Al₂GaN₂As [I-4m2] / PET-MAD-S 1.6 (machine-learned potential) / Hill shear modulus 65.27 GPa / isotropic Young's modulus in the Voigt–Reuss–Hill (VRH) scheme 169.3 GPa / C11 196.3 GPa / C12 105.8 GPa / C13 111.9 GPa / C33 200.0 GPa
ordered Sc₀.₅Al₀.₅N [P4/mmm] / DFT (PBEsol) / Hill shear modulus 177.7 GPa / isotropic Young's modulus in the Voigt–Reuss–Hill (VRH) scheme 422.7 GPa / C11 487.2 GPa / C12 65.12 GPa / C13 133.3 GPa
tetragonal HfH₂, -1.6% isotropic strain within the (001) plane / DFT (PBE) / electronic density of states near the Fermi level (within about 0.2 eV) 0.206 states/eV per atom / ⟨vF⟩ 4.337 10⁵ m/s
InAl2PAs2 [P3m1], on the lattice of GaAl2PAs2 / SCAN / hole effective mass (harmonic mean over directions) 0.256 m_e
V3Sn [Pm-3n], on the lattice of Nb3Sn / DFT (PBE) / electronic density of states near the Fermi level (within about 0.2 eV) 1.686 states/eV per atom
Ag, pressurized to 9 GPa / DFT (PBEsol) / lattice parameter a 3.970 angstrom / ρ 11.45 g/cc / average nearest-neighbor distance 2.807 angstrom / shortest Ag–X distance (X in the first shell) 2.807 angstrom / largest Ag–ligand distance in the first coordination shell 2.807 angstrom / ΔV/V -6.118 %; vs measured: Ag (Fm-3m) at ambient pressure: density = 10.5 g/cm³ (pure); Ag (fcc, Fm-3m) at ambient pressure: a = 4.09 Å (300 K, derived from recommended density)
rock-salt LaS [Fm-3m], (001) in-plane biaxial strain of +2%, no out-of-plane cell relaxation / DFT (r2SCAN) / ab-plane electron-phonon resistivity at 300 K 23.30 micro-ohm cm / 300 K lattice-scattering resistivity along c 20.25 micro-ohm cm / e-ph coupling constant 0.492 / electronic mean free path ℓ at 300 K 5.483 nm; vs measured: unstrained LaS (Fm-3m): resistivity = 25 μΩ cm (295 K); unstrained LaS (NaCl type, Fm-3m): resistivity = 30 μΩ cm
rock-salt TiC [Fm-3m] / optB88-vdW / calculated band gap 0.00 eV